First-principles data

PBE predicts that LuYLa2O6 in Pm, monoclinic (-0.8% isotropic strain within the (100) plane) has a V/N of 14.9 Å³/atom.
In the lab, H2CdO2 (Cm) shows a volume of 9.85 Å³/atom (diffraction). MACE-MPA-0 (machine-learned potential) predicts that H2CdO2 in Cm, monoclinic has a V/N of 10.5 Å³/atom.
PBEsol gives Sn3Hf3N8 in R-3m, rhombohedral (-2% isotropic strain within the (11-20) plane) a V/N of 12.8 Å³/atom.
Experiment gives unstrained AlScO3 (Pnma) a volume of 9.30 Å³/atom (293 K, diffraction). PBE predicts that AlScO3 in R32, rhombohedral (+2% isotropic strain within the (0001) plane) has a V/N of 10.6 Å³/atom.
PET-OMat-S (machine-learned potential) gives ordered Hf0.75Zr0.25N in C2/m, monoclinic (uniaxial strain ∥ [001]: -1%) a V/N of 11.7 Å³/atom.
In the lab, TiSrO3 (Pm-3m) shows a volume of 11.91 Å³/atom (diffraction). PBEsol gives TiSrO3 in R3m, rhombohedral a V/N of 11.9 Å³/atom.
In experiments on unstrained AlLaO3 (Pm-3m), the volume is 11.11 Å³/atom (diffraction). PBE+D4 predicts that cubic AlLaO3 in Pm-3m, cubic (uniaxial strain ∥ [110]: +1.5%) has a V/N of 10.9 Å³/atom.
PW91 gives AlGaNP in P3m1, trigonal a V/N of 16.1 Å³/atom.